r2SCAN meta-GGA predicts that monoclinic V5S8 in P2/m, no. 10 has a magnetic moment of 0.68 μB/atom. r2SCAN meta-GGA gives a (001) slab of tetragonal Lu3Ag2Zn2 in I4/mmm, no. 139 a surface energy per unit area of 1.30 J/m^2. r2SCAN meta-GGA gives HgIr2S5 in C2/m a rigidity modulus of 27 GPa and a Young modulus of 70 GPa. r2SCAN meta-GGA gives a (102) slab of orthorhombic FeCo2Si3 in P212121, no. 19 a surface energy per unit area of 2.23 J/m^2. HSE06 hybrid DFT gives triclinic MgMo3S4 in P-1, no. 2 a calculated minimum direct band gap of 2.23 eV and a calculated band gap with SOC of 2.06 eV. r2SCAN+U gives triclinic Ti3O4 in P-1, no. 2 a V/N of 11.1 Å³/atom. r2SCAN meta-GGA predicts that Ta4Nb2Al7 in R-3m has a magnetic moment of 0.00 μB/atom. HSE06 hybrid DFT gives wurtzite MgTe a calculated minimum direct band gap of 3.38 eV and a calculated band gap with SOC of 3.09 eV. Experiment gives MgTe (P63mc) a band gap of 3.49 eV (β, wurtzite, direct). r2SCAN+rVV10 predicts that orthorhombic FeZr3Ru2Te3 in Imm2, no. 44 has a rigidity modulus of 72 GPa and a Young modulus of 186 GPa. r2SCAN meta-GGA predicts that the (111) surface of Ti4AgGa7Al4 in Immm has a workfunction of 4.43 eV. r2SCAN meta-GGA gives orthorhombic Ca2LaMn2O7 in Cmc21, no. 36 (remark: the magnetic order is undecided) a max. atomic moment of 2.87 Bohr magnetons, a μ0M of 0.00 T, a magnitude of the spin polarization at the Fermi level of 0.00 % and a FM stabilisation energy against the most favourable competing order of -1 meV per magnetic atom. r2SCAN+U+rVV10 gives monoclinic La2CoHfO6 in P21/c, no. 14 a lowest zone-center optical phonon frequency of 77 1/cm. r2SCAN meta-GGA predicts that orthorhombic CrCoB8 in P21212, no. 18 has a compression modulus of 260 GPa. r2SCAN meta-GGA gives tetragonal BeB2C2 in P-421m, no. 113 a V/N of 6.3 Å³/atom. optB86b-vdW gives tetragonal RbAl2SbTe2 in P-4m2, no. 115 a ΔEf of -0.57 eV/atom. r2SCAN+rVV10 predicts that wurtzite MgS in P63mc, no. 186 has a V/N of 22.5 Å³/atom. In the lab, MgS (Fm-3m) shows a volume of 17.61 Å³/atom (diffraction).